Computed values

hexagonal Zr2Se (P63/mmc) by r2SCAN+SOC -> density of states within about 0.2 eV of the Fermi level 0.510 states/eV per atom
trigonal SrLaZn2Sb2 (P-3m1), on the lattice of SrLaCu2Sb2 by r²SCAN -> density of states within about 0.2 eV of the Fermi level 0.524 states/eV per atom, Drude plasma energy (mean over directions) 3.342 eV, Drude plasma energy (in the basal plane) 3.349 eV, resistivity times mean free path, ρλ (mean over directions) 21.31 10⁻¹⁶ Ω m², resistivity times mean free path, ρλ (in the basal plane) 22.36 10⁻¹⁶ Ω m²
tetragonal CsRbCaH4 (I4mm), +4.5% shear strain between [100] and [001] by r²SCAN (remark: without LO-TO splitting) -> highest zone-center phonon frequency 1095 cm-1
tetragonal K2InH5 (P4/mmm) by LDA (remark: doubtful: the gap is so narrow that the bands may be inverted) -> hole mass (harmonic mean over directions) 0.400 m_e
1T-SnSe2 (P-3m1), +3.38% shear strain between [11-20] and [0001] by r2SCAN+D3(BJ) (remark: without LO-TO splitting) -> highest zone-center phonon frequency 251 cm-1
rhombohedral MgCN2 (R-3m), at 8 GPa by LDA -> theoretical band gap 3.56 eV
hexagonal MoRu2 (P-6m2) by PBEsol -> volume 14.0 Å³/atom
orthorhombic Cs3KCu3Ag (Pmm2) by r²SCAN -> formation energy 0.30 eV/atom
monoclinic Cs2RbNbSe3Te (Cm) by MACE-MPA-0 (machine-learned potential) -> bulk modulus 13 GPa
orthorhombic Ti5Mo3 (Pmm2) by PET-OMat-S (machine-learned potential) -> bulk modulus 135 GPa
Ba4N2HI (R-3m), on the lattice of Ba4N2HBr by r²SCAN -> lowest optical phonon at the zone centre (negative if imaginary) 28.38 cm⁻¹, mean electronic relative permittivity 5.902, long-wavelength refractive index (mean over directions) 2.429
monoclinic ordered In0.25Ga0.25Al0.5Sb0.5As0.5 (Cm) by optB88-vdW (remark: doubtful: it includes the strain energy of another functional's geometry) -> formation energy -0.28 eV/atom
rhombohedral Au2SnSb (R-3m) by HSE12s -> elastic constant C13 78.20 GPa, elastic constant C33 91.20 GPa, elastic constant C44 36.73 GPa, Poisson's ratio (Hill average) 0.406, longitudinal speed of sound in a polycrystal 3.032 km/s, transverse speed of sound in a polycrystal 1.209 km/s
tetragonal Ta2Pd (P4/nmm) by EAM (force field) (remark: without LO-TO splitting) -> highest zone-center phonon frequency 158 cm-1
rhombohedral In5Al2As5Sb2 (R3m) by PET-MAD-S 1.6 (machine-learned potential) -> formation energy -0.36 eV/atom
tetragonal CdMnSn (P4/nmm) by HISS (remark: not the ground state) -> theoretical band gap 0.00 eV
LaY2InN (P4/mmm) by LDA -> density of states within about 0.4 eV of the Fermi level 0.436 states/eV per atom
cubic MgYCu4 (F-43m), on the lattice of MgYCo4 by PBEsol -> density of states within about 0.2 eV of the Fermi level 0.467 states/eV per atom
monoclinic AgCoSe2 (C2/m) by MACE-MPA-0+D3(BJ) (machine-learned potential) -> highest zone-centre vibration of the computed cell 256.4 cm⁻¹
orthorhombic V3Cr2 (Fmmm) by HSE06 (remark: doubtful: it relaxed to a cell whose proportions differ from the given one's by over 8%) -> theoretical band gap 0.00 eV
CoB (Cmcm) by PBEsol -> formation energy -0.46 eV/atom
LaYPtPd (Amm2) by AM05 -> formation energy -0.95 eV/atom
orthorhombic SrAl2O4 (Pnma), at 2.5 GPa by HSE06 -> theoretical band gap 6.29 eV; vs measured: SrAl2O4 (P21) at ambient pressure: optical gap = 6.5 eV (onset of fundamental absorption in VUV spectra)
tetragonal LaAg2Al2 (I4/mmm), -0.75% biaxial strain in the (110) plane by r²SCAN -> density of states within about 0.2 eV of the Fermi level 0.543 states/eV per atom, energy relative to the unstrained cell 0.804 meV/atom, mean in-plane stress, positive in tension -0.843 GPa
monoclinic SrV2O6 (C2/m), at 4 GPa by PBEsol -> theoretical smallest direct gap 2.533 eV
WRu2Ni (I4/mmm) by HISS (remark: doubtful: it relaxed to a cell whose proportions differ from the given one's by over 8%) -> lowest optical phonon at the zone centre (negative if imaginary) 163.2 cm⁻¹
tetragonal SrMnIrP2 (I-4m2) by r²SCAN -> density of states within about 0.2 eV of the Fermi level 0.510 states/eV per atom, shear modulus (Hill average) 52.12 GPa, Young's modulus (Hill average) 132.4 GPa, elastic constant C11 228.2 GPa, elastic constant C12 78.37 GPa, elastic constant C13 61.71 GPa
tetragonal WRh (P4/nmm) by PBEsol (remark: without LO-TO splitting) -> highest zone-center phonon frequency 236 cm-1
Ba3STe2 (I4/mmm) by PBEsol -> lowest optical phonon at the zone centre (negative if imaginary) 36.46 cm⁻¹, mean electronic relative permittivity 5.933, long-wavelength refractive index (mean over directions) 2.436
orthorhombic ordered Mg0.5Cd0.5S0.25Se0.5Te0.25 (Amm2) by PBEsol+D3 -> mean electron effective mass 0.14 m_e
W2CuAl (Pmmm) by r²SCAN -> volume 14.6 Å³/atom
Ba3Sr4O7 (Immm), -3.6% uniaxial strain along [001], other dimensions held by HSE06 -> theoretical band gap 3.77 eV